DFT results

Calculations on wz-ZnO:Na,Ga with 25% Na and 25% Ga as percentages of all cation sites (fully relaxed Zn24Na12Ga12O48 supercell, one special quasi-random structure) with DFT (PBEsol) (remark: not checked against measurements) yield a unit-cell parameter a of 3.310 Å and a cell length c of 5.259 Å. Calculations on layered hexagonal (held flat) AlN with In on 8.33% of the cation sites (stress-free, one quasi-random Al44In4N48 cell) with DFT (PBEsol) (remark: not checked against measurements) yield a unit-cell parameter a of 3.334 Å and a cell length c of 4.239 Å. With r2SCAN+rVV10, we obtain for sphalerite-type Ga0.75Sc0.25N with Y occupying 12.5% of the cation sublattice (fully relaxed Ga30Sc12Y6N48 supercell, one special quasi-random structure) (remark: not checked against measurements) a unit-cell parameter a of 4.676 Å. Calculations on the 180° polarization domain wall on (11-20) in wurtzite-structure Al0.875La0.125N (armchair domain wall, single random-alloy snapshot (240 sites)) with r2SCAN+rVV10 yield a single-domain lattice constant a of 3.211 Å and a c-axis lattice parameter (single domain) of 5.134 Å. With r2SCAN+rVV10, we obtain for rutile TiO2 with 1 Y for Ti and 1 V for Ti in 8 formula units (lowest arrangement found, stress-free, space group Cm, the ideal rutile cell's axes a ≤ b) (remark: not checked against measurements; functionals give different forms of the rutile cell) a cell parameter a of 4.692 Å, a b lattice parameter of 4.692 Å, a unit-cell dimension c of 3.033 Å, a Vf.u. of 33.30 Å³ and a largest departure of a unit-cell angle from 90° of 3.9 deg. With DFT (PBEsol), we obtain for Sn-doped rutile TiO2 (4 Sn replacing Ti in 8 formula units) (single SQS, zero stress, space group Cm, ideal rutile axes with a ≤ b) (remark: not checked against measurements) a cell parameter a of 4.693 Å, a b lattice parameter of 4.693 Å, a unit-cell dimension c of 3.078 Å, a Vf.u. of 33.90 Å³ and a largest departure of a unit-cell angle from 90° of 0.4 deg. With r2SCAN meta-GGA, we obtain for hexagonal BaIr2In9 in P6/mmm, No. 191 an a-axis lattice constant of 8.921 Å and a cell length c of 4.331 Å. As measured, it has a = 8.855, c = 4.27 Å (293 K, diffraction). Calculations on perovskite NaTaO3 ((001) film at 0% biaxial strain, space group Pnma, pseudocubic axes a ≤ b) with DFT-LDA (remark: not checked against measurements) yield a cell parameter a of 3.847 Å, a b lattice parameter of 3.847 Å, a unit-cell dimension c of 3.846 Å, a Vf.u. of 56.89 Å³, an average inter-octahedral bond angle at the shared anions of 154.8 deg and a largest departure of a unit-cell angle from 90° of 0.9 deg. With DFT-LDA, we obtain for wurtzite AlN with Zr on 6.25% of the cation sites and compensating vacancies on 2.08% of the cation sites (stress-free, one quasi-random Al44Zr3N48 cell) (remark: not checked against measurements) a unit-cell parameter a of 3.134 Å and a cell length c of 4.920 Å. With DFT (PBEsol), we obtain for anatase TiO2 co-doped with 1 La and 1 Ta on Ti sites per 8 formula units (lowest-energy configuration found, zero stress, space group P1, axes of the ideal anatase cell with a ≤ b) (remark: not checked against measurements) a cell parameter a of 3.781 Å, a b lattice parameter of 3.830 Å, a unit-cell dimension c of 10.412 Å, a Vf.u. of 37.69 Å³ and a largest departure of a unit-cell angle from 90° of 0.8 deg. With DFT-LDA, we obtain for GaN in the flat-layer P6_3/mmc-type hexagonal structure (planarity imposed), 16.7% of cation sites occupied by Lu (film constrained in plane to the (0001) net of the wurtzite phase, equibiaxial strain -3%, alloy modeled by one Ga40Lu8N48 SQS) (remark: not checked against measurements) a unit-cell parameter a of 3.141 Å and a cell length c of 5.751 Å. Calculations on rock salt AlN with La on 4.17% of the cation sites (stress-free, one quasi-random Al46La2N48 cell) with r2SCAN+rVV10 (remark: not checked against measurements) yield a unit-cell parameter a of 4.115 Å.